Simulation summary

- Y2Te4O11 [C2/c]: PBE0 electronic permittivity 4.07, lowest optical vibration at Γ 39 cm⁻¹, highest vibration at Γ, with the longitudinal shift 838 cm⁻¹
- ilmenite lithium metaniobate: HSE06 (remark: without LO-TO splitting) highest zone-center phonon 810 cm-1 [experiment: highest zone-centre phonon = 738 cm⁻¹ (powder, Raman scattering)]
- Bi6Al2Ca5 [Pbam, #55]: r2SCAN, from the Fermi surface mean plasma frequency 1.65 eV
- MnZnSi2O6 [C2/c, #15]: HSE06 free path beyond which half of the heat is carried at 300 K by the Boltzmann equation in HSE06 12.0 nm, share of the heat-carrying phonons' scattering that is by four-phonon collisions at 300 K by the Boltzmann equation in HSE06 10.8 %
- MgO [Fm-3m]: a calculation of effective masses (r2SCAN on HSE06's structure, without spin-orbit coupling) (remark: or more) electrons' distance to the next band at their edge 5.00 eV, electrons' least distance to the next band, among the states near their edge 5.00 eV
- cubic zirconium(III) nitride: r2SCAN phonon-limited resistivity at 300 K along the best direction in r2SCAN, with any correction for spin-orbit coupling 14.45 μΩ cm
- Bi2ZnTi4 [I4/mcm, #140]: r2SCAN+rVV10, from the optical spectrum plasma energy of the free electrons 2.16 eV
- WUO5 [P2221, #17], temperature: 300: Boltzmann equation in PET-OMat, on a structure that the potential relaxed and DFT didn't (remark: without scattering by electrons or spins) lattice thermal conductivity along b at 300 K by the Boltzmann equation in a learned potential 4.99 W/(m K), lattice thermal conductivity along c at 300 K by the Boltzmann equation in a learned potential 4.44 W/(m K)
- CdGaSbTe [R3m]: perturbation theory (r2SCAN) electronic permittivity, as AMSET was given it 12.2
- AlTi2HfN [Cmcm, #63]: r2SCAN density 7.10 g/cm³, energy above competing phases -1 meV/atom, cohesive energy 5.90 eV/atom, states at Fermi level 0.45 per eV per atom
- La3As2O [Pnma, #62]: r2SCAN+rVV10 formation energy -2.23 eV/atom
- Nb2MnMg2O8 [C2/c, #15]: Boltzmann equation in r2SCAN+U share of the lattice thermal conductivity that is tunnelling between modes at 300 K by the Boltzmann equation in r2SCAN+U 12.69 %, mean width of the phonons, as a share of their frequency, in r2SCAN+U at 300 K 1.8 %
- MgCu5O8 [I-4m2, #119]: Boltzmann equation in r2SCAN+U (remark: without scattering by spins) ratio of the best direction's lattice thermal conductivity to the worst's at 300 K by the Boltzmann equation in r2SCAN+U 1.19, lattice thermal conductivity in its worst direction at 300 K by the Boltzmann equation in r2SCAN+U 12.15 W/(m K), mean lattice thermal conductivity in r2SCAN+U at 300 K 13.7 W/(m K)
- Sc3AlO6 [R-3], temperature: 600: Boltzmann equation in PET-MAD, on a structure that the potential relaxed and DFT didn't share of the lattice thermal conductivity that is tunnelling between modes at 600 K by the Boltzmann equation in a learned potential 16.00 %, share of the heat-carrying phonons' scattering that is by four-phonon collisions at 600 K by the Boltzmann equation in a learned potential 5.0 %, free path beyond which half of the heat is carried at 600 K by the Boltzmann equation in a learned potential 20.9 nm, lattice thermal conductivity along a at 600 K by the Boltzmann equation in a learned potential 7.97 W/(m K), lattice thermal conductivity along b at 600 K by the Boltzmann equation in a learned potential 7.97 W/(m K), lattice thermal conductivity along c at 600 K by the Boltzmann equation in a learned potential 6.99 W/(m K)
- silicon monotelluride [R3m, #160]: HSE06 calculated least direct gap 0.34 eV
- Fe4Zr3Si4 [Immm, #71]: r2SCAN density 6.24 g/cm³, energy above competing phases 19 meV/atom, cohesive energy 5.57 eV/atom, states at Fermi level 0.48 per eV per atom
- Sr3Si9B36C [R3m, #160]: r2SCAN formation energy -0.25 eV/atom
- NbSe2Cl2 [P-1, #2]: HSE06, with r2SCAN's spin-orbit correction calculated band gap in the photodiode 1.87 eV
- diniobium pentoxide [Cmmm, #65]: r2SCAN formation energy -2.86 eV/atom [experiment: Nb2O5 (phase not stated): formation enthalpy = -1940 kJ/mol, or -2.87 eV/atom (298 K)]
- copper(II) aluminate [I41/amd, #141]: Boltzmann equation in r2SCAN+U share of the lattice thermal conductivity that is tunnelling between modes at 300 K by the Boltzmann equation in r2SCAN+U 13.00 %, mean width of the phonons, as a share of their frequency, at 300 K by the Boltzmann equation in r2SCAN+U 2.60 %
- Zr2Cd3O7 [Cmc21, #36]: HSE06 magnetic moment 0.00 μB/atom
- Cs2Se3 [Cmc21, #36]: r2SCAN+rVV10 formation energy -1.01 eV/atom
- Ni3CuO4 [Cmmm, #65]: r2SCAN+U share of the positive part of the expansion at 300 K that modes with a negative Grüneisen parameter cancel, by r2SCAN+U 0.00 %, mean linear thermal expansion at 300 K in the full quasi-harmonic approximation by r2SCAN+U 10.8 10⁻⁶/K, product of Young's modulus and the square of r2SCAN+U's mean linear expansion at 300 K 25.2 J/(m³ K²)
- dithallium selenide [P-3m1, #164], (01-12) surface plane: r2SCAN (remark: perhaps lowered by a distortion) surface energy 0.15 J/m2
- MgCu2SiSe3S [Cm, #8]: an independent-particle absorption spectrum (r2SCAN, shifted to HSE06's gap) calculated height of the onset of absorption above the band gap 0.08 eV, birefringence at 589 nm 0.130, refractive index at 589 nm 2.74
- CsAgN2O6 [C2/m, #12]: r2SCANh volume 15.7 Å³/atom
- MgSrRaP2 [Cmc21, #36], temperature: 300, mass of: Ra, mass: 137.3: Boltzmann equation in PET-MAD, on a structure that the potential relaxed and DFT didn't, with Ra's mass set to 137.3 share of the lattice thermal conductivity that is tunnelling between modes at 300 K by the Boltzmann equation in a learned potential, with one element's mass changed 5.51 %, share of the heat-carrying phonons' scattering that is by four-phonon collisions at 300 K by the Boltzmann equation in a learned potential, with one element's mass changed 12.4 %, free path beyond which half of the heat is carried at 300 K by the Boltzmann equation in a learned potential, with one element's mass changed 25.1 nm, lattice thermal conductivity along a at 300 K by the Boltzmann equation in a learned potential, with one element's mass changed 2.72 W/(m K), lattice thermal conductivity along b at 300 K by the Boltzmann equation in a learned potential, with one element's mass changed 1.54 W/(m K), lattice thermal conductivity along c at 300 K by the Boltzmann equation in a learned potential, with one element's mass changed 1.53 W/(m K)
- SnLaO [P4/nmm, #129], (102) surface plane: r2SCAN work function 2.88 eV
- Ge2TeSe [Pm, #6]: r2SCAN+rVV10 width of the hyperbolic range of photon energy 0.00 eV, chroma C* 3, lightness L* 84, redness a* -2, yellowness b* 2, share of sunlight that a flat surface absorbs 40 %
- Hf2NiAs [P21/m], (111) surface, no spin: r2SCAN+rVV10 work function 3.98 eV
- UGdTe4 [Imm2, #44]: HSE06 calculated band gap 0.00 eV
- Bi3YO6 [Ia-3, #206], (111) surface plane: r2SCAN surface energy 0.29 J/m2